Simulation summary

Experiment gives BCaNi4 (P6/mmm) a volume of 12.68 Å³/atom (diffraction).
Task: estimate the r²SCAN, at 300 K with vibrations result for BCaNi4 in P6/mmm, no. 191.
Answer: V(300 K) from r2SCAN with phonon contributions 12.36 A^3/atom

Q: What does r²SCAN, at 300 K with vibrations give for Ag7Na6 in R-3m, no. 166?
A: The V(300 K) from r2SCAN with phonon contributions is 22.52 A^3/atom.

Task: estimate the r²SCAN, at 300 K with vibrations result for CrB-type GeY.
Answer: V(300 K) from r2SCAN with phonon contributions 23.00 A^3/atom

In the lab, TaC (Fm-3m) shows a volume of 11.04 Å³/atom (diffraction).
Task: estimate the r²SCAN, at 300 K with vibrations result for rock-salt tantalum monocarbide.
Answer: V(300 K) from r2SCAN with phonon contributions 11.20 A^3/atom

Q: What does r²SCAN, at 300 K with vibrations give for α-sodium metaaluminate?
A: The V(300 K) from r2SCAN with phonon contributions is 9.54 A^3/atom.

Q: What does r²SCAN, at 300 K with vibrations give for Au2RhIn in P4/mmm?
A: The V(300 K) from r2SCAN with phonon contributions is 17.25 A^3/atom.

Task: estimate the r²SCAN+rVV10, at 300 K with vibrations result for Sc2GeN in P63/mmc.
Answer: V(300 K) from r2SCAN with phonon contributions 15.39 A^3/atom

Experimentally, H6RuSr2 (Fm-3m) has a volume of 12.19 Å³/atom (diffraction).
Q: What does r²SCAN, at 300 K with vibrations give for H6RuSr2 in Fm-3m, no. 225?
A: The V(300 K) from r2SCAN with phonon contributions is 12.59 A^3/atom.

Task: estimate the r²SCAN+rVV10, at 300 K with vibrations result for Ca2LaO6Ru in Pc, no. 7.
Answer: V(300 K) from r2SCAN with phonon contributions 13.24 A^3/atom

Task: estimate the r²SCAN+rVV10, at 300 K with vibrations result for As7Ga8Sb in F-43m, no. 216.
Answer: V(300 K) from r2SCAN with phonon contributions 23.39 A^3/atom

Q: What does r²SCAN, at 300 K with vibrations give for orthorhombic perovskite gadolinium orthogallate?
A: The V(300 K) from r2SCAN with phonon contributions is 11.35 A^3/atom.

Task: estimate the r²SCAN+rVV10, at 300 K with vibrations result for Ca2NdO6Ru in Pc, no. 7.
Answer: V(300 K) from r2SCAN with phonon contributions 13.03 A^3/atom